Calculated properties

CuMg2AlTe4 [I-42m] / r2SCAN+rVV10 / density: 4.48 g/cm³ / energy above competing phases: 26 meV/atom / cohesive energy: 3.38 eV/atom
DyNiSn [Pnma] / DFT-r2SCAN / volume: 20.1 Å³ per atom [experimental value: volume = 20.26 Å³/atom (diffraction)]
CaB2O4 [P63], no spin / DFT-r2SCAN / density: 3.34 g/cm³ / cohesive energy: 6.60 eV/atom [experimental value: CaB2O4 (calciborite, Pccn): density = 2.87 g/cm³ (single crystal, X-ray density, X-ray diffraction)]
Li2LaScMg2Sb4 [P-3m1] / DFT-r2SCAN / bulk modulus: 48 GPa
NbMn [Pm-3m] / DFT-r2SCAN / bulk modulus: 233 GPa
Ti2CoCuSn2 [P-4m2] / DFT-HSE06 / computed band gap: 0.42 eV
LaDyZn2Ga2 [P3m1] / DFT-PBEsol / bulk modulus: 77 GPa
rhombohedral Ca3SiO5 / DFT-r2SCAN / computed band gap: 3.82 eV
CuScOSe [P4/nmm], temperature: 600, bands: hse06, doping: 21 / Boltzmann transport at a constant relaxation time (r2SCAN's bands fitted to HSE06's, with spin-orbit coupling) / Seebeck coefficient with 10²¹ holes per cm³ at 600 K from the bands alone: 135 μV/K / conductivity mass with 10²¹ holes per cm³ at 600 K: 0.81 mₑ / complexity factor with 10²¹ holes per cm³ at 600 K: 5.8 / peak power factor with holes at 600 K for 10 fs: 64.1 μW/(cm K²) / peak power factor with holes at 600 K for 10 fs along the best axis: 95.9 μW/(cm K²) / ratio of the best axis's peak power factor with holes at 600 K to the worst axis's at that doping: 34.3
FeCo3Ni4 [I4/mmm] / DFT-r2SCAN / net moment: 1.42 μB per atom
rock-salt ScSe [Fm-3m], no spin / DFT-r2SCAN / density: 5.06 g/cm³ / states at Fermi level: 0.595 per eV per atom
CaErSe2 [P4/mmm] / DFT-r2SCAN (remark: 4f moments left out) / net moment: 0.00 μB per atom
DyCuZnSi2 [I-4m2] / DFT-r2SCAN / resistivity at 300 K of a square wire 8 nm wide in r2SCAN: 52.8 μΩ cm
Mg8Ti4C2O9N [P-3m1] / DFT-r2SCAN / width of the hyperbolic range of photon energy: 0.26 eV / chroma C*: 33 / lightness L*: 41 / redness a*: 32 / yellowness b*: -8 / least plasma energy over polarisations: 0.00 eV
Na2CaMg3Al2S8 [P1], (100) surface / DFT-r2SCAN / surface energy: 0.55 J/m²
Pb3MgS4 [P4/mmm] / DFT-r2SCAN / shear modulus: 30 GPa / Young's modulus: 77 GPa